Calculated properties

1. YSbTe4 (space group Pccm): r2SCAN, from the Fermi surface mean plasma frequency 5.83 eV
2. Y2ThRu6 (space group C2/c): r2SCAN, from the Fermi surface mean plasma frequency 3.21 eV
3. SrAuHg₄ (space group P-6): r2SCAN, from the Fermi surface mean plasma frequency 3.59 eV
4. Y4RuGe8 (space group P-1): r2SCAN, from the Fermi surface mean plasma frequency 2.09 eV
5. ε-niobium nitride (space group P6₃/mmc): r2SCAN, from the Fermi surface mean plasma frequency 4.21 eV; vs expt.: NbN (Fm-3m): plasma energy = 10.6 eV (film, ellipsometry)
6. Sc₃TiTa₂ (space group P4mm): r2SCAN, from the Fermi surface mean plasma frequency 3.03 eV
7. HfZr2C2 (space group R-3m): r2SCAN, from the Fermi surface mean plasma frequency 2.57 eV
8. CrB-type scandium monosilicide (space group Cmcm): r2SCAN, from the Fermi surface mean plasma frequency 4.05 eV
9. fluorite-type CoSi2 (space group Fm-3m): r2SCAN, from the Fermi surface mean plasma frequency 6.54 eV; vs expt.: plasma energy = 5.8 eV (optical)
10. Sc₅CN₄ (space group I4/m): r2SCAN, from the Fermi surface mean plasma frequency 3.33 eV
11. YTe3Se (space group P4/nmm): r2SCAN, from the Fermi surface mean plasma frequency 6.28 eV
12. NaBa3Hf2Nb2O12 (space group P-4m2): r2SCAN, from the Fermi surface mean plasma frequency 2.50 eV
13. NdBiBr (space group P4/nmm): r2SCAN+rVV10, from the Fermi surface mean plasma frequency 4.01 eV
14. B2 PdIn: r2SCAN+rVV10, from the Fermi surface mean plasma frequency 8.07 eV
15. MgHf3S6 (space group R-3): r2SCAN+rVV10, from the Fermi surface mean plasma frequency 3.71 eV
16. Pt₃Te₂ (space group R-3m): r2SCAN+D4, from the Fermi surface mean plasma frequency 5.42 eV
17. Ba₂Hg₃S₂ (space group P4/nmm): r2SCAN, from the Fermi surface mean plasma frequency 2.03 eV
18. Na4CdTl3 (space group P-4m2): r2SCAN, from the Fermi surface mean plasma frequency 3.53 eV
19. purple plague (AuAl₂): r2SCAN, from the Fermi surface mean plasma frequency 7.77 eV
20. hafnium tritelluride (space group P2₁/m): r2SCAN+rVV10, from the Fermi surface mean plasma frequency 3.61 eV
21. Ga₂MoS₂ (space group P6₃/mmc): r2SCAN, from the Fermi surface mean plasma frequency 5.64 eV
22. SrInSn₄ (space group Immm): r2SCAN, from the Fermi surface mean plasma frequency 4.84 eV
23. Sm₁₂Ni₂₇Sb₂₀ (space group P-6): r2SCAN+rVV10, from the Fermi surface mean plasma frequency 2.02 eV
24. Cu4S5 (space group R3m): r2SCAN+rVV10, from the Fermi surface mean plasma frequency 3.45 eV